DFT (PBE) predicts that Al2ScBiO6 (No. 121) (at 8 GPa) has a volume of 10.0 Å³ per atom.
PBE+D3(BJ) gives WAsBr (No. 187) (at 6 GPa) a lattice constant a of 3.075 Å, a lattice constant c of 13.02 Å, a density of 10.55 g/cm³, a mean distance to the nearest neighbour of 2.604 Å, a shortest distance from As to its first shell of neighbours of 2.577 Å and a longest distance from As to its first shell of neighbours of 2.577 Å.
DFT (PBE) gives GeSi7C8 (P3m1) (-2.25% uniaxial strain along [0001], other dimensions held) a hole mass (harmonic mean over directions) of 0.715 m_e, an energy relative to the unstrained cell of 9.200 meV/atom and a uniaxial stress, positive in tension of -12.32 GPa.
DFT (PBE) gives SnTiSr2O6 (No. 123) a volume of 13.2 Å³ per atom.
DFT (r2SCAN) gives Ga5AlP6 (C222) (-1.2% biaxial strain in the (001) plane) a lowest optical phonon at the zone centre (negative if imaginary) of 102.6 cm⁻¹, a mean electronic relative permittivity of 8.963 and a long-wavelength refractive index (mean over directions) of 2.994.
In experiments on Bi2OS2 (P4/nmm), the optical gap is 0.99 eV (from a Tauc plot that assumes a direct transition, at an unstated temperature, by diffuse reflectance, on a powder). HSE06@PBE gives Bi2OS2 (No. 129) a theoretical smallest direct gap of 1.177 eV.
DFT (PBE) gives LiPO2 (No. 166) a volume of 9.9 Å³ per atom.
DFT (PBEsol) gives WGe2SiO8 (No. 156) a formation energy of -1.69 eV per atom.
In the lab, unstrained Na3SbSe4 (I-43m) shows a volume of 26.38 Å³/atom (diffraction). SevenNet-0 (machine-learned potential) gives cubic Na3SbSe4 (-1.2% biaxial strain in the (001) plane) a volume of 26.5 Å³ per atom.
DFT (PBEsol) predicts that W3MoRu2 (Amm2) has a volume of 15.0 Å³ per atom.
HSE06@PBE gives RbNaAu6S4 (Cm) a theoretical smallest direct gap of 2.034 eV.
Measurements on V (bcc, Im-3m) at ambient pressure find a melting point of 1890 °C, or 2163 K. DFT (PBEsol) gives body-centered cubic V (at 3 GPa) a density of states within about 0.2 eV of the Fermi level of 1.681 states/eV per atom, a mean Fermi velocity of 4.158 10⁵ m/s and a melting point of 2252 K.
PET-OMAD-S (machine-learned potential) predicts that MgGeN2 (No. 160) has an elastic constant C44 of 52.32 GPa.
DFT (PBEsol) gives WTeO6 (Pmma) a volume of 13.6 Å³ per atom.
DFT (PBEsol) gives Ti3WC4 (No. 166) (-2% biaxial strain in the (0001) plane) a theoretical band gap of 0.00 eV.
DFT (r2SCAN) predicts that Ag2HgSiTe4 (I-42m) (remark: doubtful: the gap is so narrow that the bands may be inverted) has a hole mass (harmonic mean over directions) of 0.106 m_e.
In experiments on CoS2 (pyrite type, Pa-3) at ambient pressure, the ordered moment is 0.882 μB (single crystal, for Co, 20 K, unpolarised neutron diffraction). hybrid DFT (HSE06) gives cattierite (CoS2) (at 3 GPa) a largest spin moment on one atom of 1.057 μB.
Experimentally, CdF2 (Fm-3m) has a shear modulus of 33.01 GPa (fluorite, 295 K, Hill average of single-crystal constants, ultrasonic pulse), a C11 of 184 GPa (cubic), a C12 of 67 GPa (cubic), a C44 of 21.8 GPa and a Poisson's ratio of 0.358 (fluorite, 295 K, Hill average of single-crystal constants, ultrasonic pulse). SevenNet-0 (machine-learned potential) gives fluorite CdF2 a shear modulus (Hill average) of 19.45 GPa, a Young's modulus (Hill average) of 54.36 GPa, an elastic constant C11 of 146.6 GPa, an elastic constant C12 of 58.94 GPa, an elastic constant C44 of 10.50 GPa and a Poisson's ratio (Hill average) of 0.397.
AM05 gives LaSiGeTaO8 (No. 119) (+1.5% biaxial strain in the (100) plane, other dimensions held) a theoretical band gap of 2.92 eV.
DFT (r2SCAN) gives alpha-TiO (No. 12) (+1% biaxial strain in the (001) plane) a longest distance from O to its first shell of neighbours of 2.141 Å and a strain normal to the (001) plane of -0.721 %.
WC gives FeSb (No. 194) (no spin) (remark: doubtful: it includes the strain energy of another functional's geometry) an energy relative to the ferromagnetic start of 108.8 meV per Fe atom.
In experiments on unstrained Cu2O (Pn-3m), the highest zone-centre phonon is 79 meV (Γ4- (Γ15-) mode). PET-OMat-S (machine-learned potential) predicts that Cu2O (No. 224) (+3% uniaxial strain along [111]) (remark: without LO-TO splitting) has a highest zone-center phonon of 640 cm⁻¹.
DFT (PBE) gives VNbCN (P3m1) (+1.5% biaxial strain in the (11-20) plane) a lattice constant a of 2.975 Å, a lattice constant c of 5.349 Å, a density of 6.965 g/cm³, a mean distance to the nearest neighbour of 2.128 Å, a shortest distance from Nb to its first shell of neighbours of 2.196 Å and a longest distance from Nb to its first shell of neighbours of 2.235 Å.
DFT (PBE) predicts that NiCoNbSi2 (No. 119) (remark: doubtful: it includes the strain energy of another functional's geometry) has a formation energy of -0.52 eV per atom.